C10H5BrCl2N2 (P21): calculated and measured properties

Volume. Calculations give 12.8 Å³/atom with r2SCAN+rVV10. Measurements give 13.20 Å³/atom (110 K, diffraction).